First-principles data

barium gold tin sulfide BaAu₂SnS₄ in C222₁, #20 / DFT-HSE06 / calculated Eg^dir: 1.82 eV / calculated Eg (with SOC): 1.39 eV
silver magnesium manganese oxide Ag₂MgMnO₄ in P2/c, #13 / DFT-HSE06 / calculated energy gap: 2.17 eV
lanthanum cobalt germanide LaCo₅Ge₃ in Cmcm, #63 / DFT-r2SCAN / average volume per atom: 15.1 A^3/atom
Na₂MgSiO₄ in Pc, #7 / DFT-r2SCAN / ρ_calc: 2.69 g/cm³ / energy above the convex hull of competing phases: -8 meV/atom / atomization energy per atom: 5.15 eV per atom
HfTe₅ (hafnium pentatelluride) in Cmcm, #63 / r2SCAN+rVV10 / K0: 25 GPa
purple plague (AuAl2) in Fm-3m / DFT-r2SCAN / K0: 119 GPa
P2Se5 in P21/c, (031) surface / r2SCAN+rVV10 / surface energy: 0.18 J m-2
LiGaGe-type LiBeSb, temperature: 300, grain: 20, mass of: Be, mass: 65.4 / Boltzmann equation in r2SCAN+rVV10, with Be's mass set to 65.4 / off-diagonal share of the phonon thermal conductivity at 300 K from r2SCAN Boltzmann transport with one atomic species assigned a different mass: 1.90 % / four-phonon scattering fraction for heat-carrying modes at 300 K from the Boltzmann transport equation with r2SCAN and an altered atomic mass for one element: 9.0 % / mean free path above which phonons carry half of the heat at 300 K (Boltzmann transport equation, r²SCAN, altered mass for one element): 16.9 nm / r2SCAN phonon thermal conductivity in the a direction at 300 K from Boltzmann transport theory with one element's mass artificially altered: 5.37 W/mK / κl,b (300 K, BTE, r2SCAN, mass substitution on one element): 5.37 W/mK / r²SCAN Boltzmann transport lattice thermal conductivity κ_lat along c at 300 K with an artificial mass for one element: 6.31 W/mK
scandium zirconium nitride ScZr₄N₄ in C2/m, #12, (201) slab / DFT-r2SCAN / E_vac − EF: 3.10 eV
inverse spinel diiron nickel tetraoxide in Imma, #74, gap: HSE06, wavelength: 589, thickness: 50 / r2SCAN+U with independent particles and HSE06's gap, where absorption reaches 1 per μm (remark: by direct transitions alone, 0.56 eV above the indirect gap) / absorption onset (α = 1 μm⁻¹): 3.15 eV
calcite-type aluminium orthoborate / r2SCAN0 / average volume per atom: 7.8 A^3/atom; vs experimental value: volume = 7.91 Å³/atom (diffraction)
ErAs in Fm-3m / r2SCAN, from the optical spectrum / intraband plasma frequency: 2.03 eV
cesium praseodymium sulfide CsPrS₂ in R3̄m, #166 / DFT-r2SCAN / average volume per atom: 32.0 A^3/atom
Zn₂PI in I4̄2d, #122, temperature: 300 / DFT-PBEsol / PBEsol phonon thermal conductivity in the c direction at 300 K from the Boltzmann transport equation: 1.81 W/mK
Ta-Cu-Be compound Ta₆Cu₈Be₁₅ in Fm3̄m, #225, (331) slab / DFT-r2SCAN / surface energy: 2.87 J m-2
CaHfPt2 in P4/mmm / DFT-r2SCAN / formation enthalpy: -1.08 eV per atom